Computed values

According to LDA, rocksalt BaO (Fm-3m) (shear strain of +3% between the [001] and [110] directions) has a strain energy E_s of 2.030 meV/atom and a stress in shear of 1.064 GPa. At the PET-OMAD-S (machine-learned potential) level, KMg4SbBi2 (P4/mmm) (remark: without LO-TO splitting) shows an ω_max(Γ) of 258 cm-1. According to MACE-MPA-0 (machine-learned potential), VPdGa (P-62m) has an arithmetic mean of the Voigt and Reuss shear moduli of 48.24 GPa, a Hill-averaged Young's modulus of 128.0 GPa, an elastic modulus C11 of 222.7 GPa, an elastic modulus C12 of 117.5 GPa, an elastic modulus C13 of 62.49 GPa and an elastic modulus C33 of 191.1 GPa. At the HSE06 level, CaIr2SiPb (I4mm) shows a K_0 of 103 GPa. In experiments on BeO (P63mc), the volume is 6.90 Å³/atom (diffraction). At the LDA level, BeO (F-43m) shows an average volume per atom of 6.8 Å³/atom. At the vdW-DF level, α-Ti ((10-10)-plane biaxial strain: +2.4%) shows a minimum optical phonon frequency ω_min at the Γ point (imaginary modes negative) of 125.8 cm-1. At the PBEsol level, Mg4MnSe2Te3 (Imm2) (remark: not the ground state) shows an average volume per atom of 29.7 Å³/atom. According to r2SCAN, HgO2 (Pa-3) has a lattice parameter a of 5.488 Å, a density of 9.347 g/cm3 and an average nearest-neighbour interatomic distance of 1.773 Å. According to PBEsol, BaSrHf3O8 (Cm) has an arithmetic mean of the Voigt and Reuss shear moduli of 45.53 GPa, a Hill-averaged Young's modulus of 120.4 GPa, a Poisson's ratio (Hill) of 0.322, a longitudinal sound speed in the polycrystalline material of 4.871 km s⁻¹ and a polycrystalline transverse sound velocity of 2.495 km s⁻¹. At the r2SCAN level, ScRh2CuB (P4/mmm) shows a lattice parameter a of 4.111 Å, a unit-cell parameter c of 3.969 Å, a density of 8.050 g/cm3, an average nearest-neighbour interatomic distance of 2.187 Å and an average nearest-neighbor distance around Cu (CN = 2) of 1.984 Å. Experiment gives MgBe2N2 (P-3m1) a volume of 7.70 Å³/atom (diffraction). At the PET-OMat-S+D3(BJ) (machine-learned potential) level, MgBe2N2 (P-3m1) shows an average volume per atom of 7.5 Å³/atom. At the r2SCAN level, HfSnSe4 (C2/m) shows an average DOS within approximately ±0.2 eV of the Fermi level of 0.160 states/eV per atom.